DFT results

compound, space group, system, experiment, functional, remark, result
In3Ga2AlP6, Cm, -, -, PET-MAD-S 1.6 (machine-learned potential), -, polycrystalline shear modulus in the Voigt-Reuss-Hill approximation 39.23 GPa; isotropic Young's modulus in the Voigt–Reuss–Hill (VRH) scheme 99.55 GPa; ν_VRH 0.269; estimated Vickers hardness (empirical correlation) 5.924 GPa; polycrystalline longitudinal sound velocity 5.433 km s⁻¹; transverse elastic wave velocity in the polycrystal 3.054 km s⁻¹
palmierite-type strontium orthovanadate, -, "ε = +2.4% along [0001], all other strain components zero", -, GGA-PBEsol, -, avg. NN distance r_NN 1.898 Å; shortest V–X distance (X in the first shell) 1.705 Å; largest V–ligand distance in the first coordination shell 1.719 Å
LFP, R-3, "+4.5% (0001) biaxial strain, out-of-plane dimension fixed", -, GGA-PBE, not the ground state, avg. NN distance r_NN 1.687 Å; shortest Li–X distance (X in the first shell) 1.849 Å; largest Li–ligand distance in the first coordination shell 1.849 Å
CoCuAl, I4mm, -, -, PET-OMat-S (machine-learned potential), -, average volume per atom 12 Å^3/atom
Na2HCl, R-3m, -, -, GGA-PBEsol, -, Debye temperature from elastic constants 343.1 K
GeSn3Si2N8, C2, -, -, SevenNet-l3i5 (machine-learned potential), -, average volume per atom 13 Å^3/atom
CsYAg8, C2/m, -, -, GGA-PBE, -, average volume per atom 28 Å^3/atom
WSnS3Se, P3m1, -, -, PBE+D3(BJ), -, formation energy -0.4 eV per atom
MgFeO2, R-3m, "(0001) biaxial strain, ε = +0.8%", -, GGA-PBE, -, mean density of states in a window of roughly ±0.2 eV centred on E_F 0.446 states/eV per atom; Fermi velocity averaged over the Fermi surface 2.045 10⁵ m/s; spin polarisation in the vicinity of the Fermi level -100 %; maximum local spin moment 3.555 μ_B
HfAlCSi, R3m, -, -, PET-OMat-S (machine-learned potential), -, average volume per atom 14 Å^3/atom
ordered K2Se0.25S0.75, Pm-3m, -, -, PBE+D3(BJ), -, formation energy -1.2 eV per atom
ordered CdS0.5Te0.5, Cm, -, -, GGA-PBE, -, lattice parameter a 16.40 Å; length of lattice vector b 4.448 Å; unit-cell parameter c 7.677 Å; density ρ 5.154 g/cm³; avg. NN distance r_NN 2.658 Å; lattice parameter β (conventional cell) 117.8 degrees
ordered Zn0.75Hg0.25Te, R3m, -, -, Stillinger-Weber (force field), -, average volume per atom 30 Å^3/atom
Zr2SSe2Te, Cm, -, -, PBE+D3(BJ), -, average volume per atom 25 Å^3/atom
ordered Zr0.25Hf0.75N, R-3m, -, -, GGA-PBE, -, theoretical E_g 0.0 eV
TiNbAlC, P-6m2, "P-6m2 ordered phase, 0% dissimilar pairs", "TiNbAlC (alloy, P63/mmc): bulk modulus 183 GPa (synchrotron XRD in diamond anvil cell)", PET-MAD-S 1.6 (machine-learned potential), -, compression modulus 155 GPa
BiRuTi2O6, R3, -, -, SevenNet-l3i5 (machine-learned potential), -, average volume per atom 12 Å^3/atom
ZnMn2Te4, Fd-3m, "(111) biaxial strain, ε = +1.5%", "unstrained ZnMn2Te4 (spinel, Fd-3m): a = 11 Å (sample contains ZnTe and unknown impurity, X-ray diffraction)", GGA-PBE, -, lattice parameter a 11.56 Å; density ρ 5.898 g/cm³; avg. NN distance r_NN 2.713 Å; shortest Zn–X distance (X in the first shell) 2.674 Å; largest Zn–ligand distance in the first coordination shell 2.690 Å; ε_⊥ (normal to the (111) plane) -1.223 %
ordered Mg0.5Zn0.5O, P4/mmm, "ε = -2.4% along [110], all other strain components zero", Mg0.5Zn0.5O (alloy): band gap 4.5 eV (film), GGA-PBEsol, -, theoretical E_g 1.7 eV
Ba2HfO4, I4/mmm, "ε = -3% along [001], all other strain components zero", -, GGA-PBEsol, without LO-TO splitting, top zone-centre optical mode 599 cm⁻¹
cubic zinc sulphide, -, -, "band gap 3.68 eV (cubic, 298 K)", GW (G₀W₀@PBE), -, theoretical smallest valence-to-conduction band gap at the same k-point 3.105 eV
LiCuVO4, Imma, -4.5% biaxial strain in the (010) plane, "unstrained LiCuVO4 (Imma): saturation moment per atom 0.1643 μB (single crystal, in a saturating field, along c, 1.3 K, pulsed-field magnetisation)", HSE, -, magnetic moment 0.1 μ_B/atom
SrPbPI, Pmm2, -, -, PBE+D3, -, lowest optical-branch frequency at the BZ center (negative for an imaginary mode) -26.57 cm⁻¹
ordered WS0.25Se1.75, Pm, under +1.2% shear between [010] and [001], -, DFT-LDA, doubtful, electron band mass 0.44 m0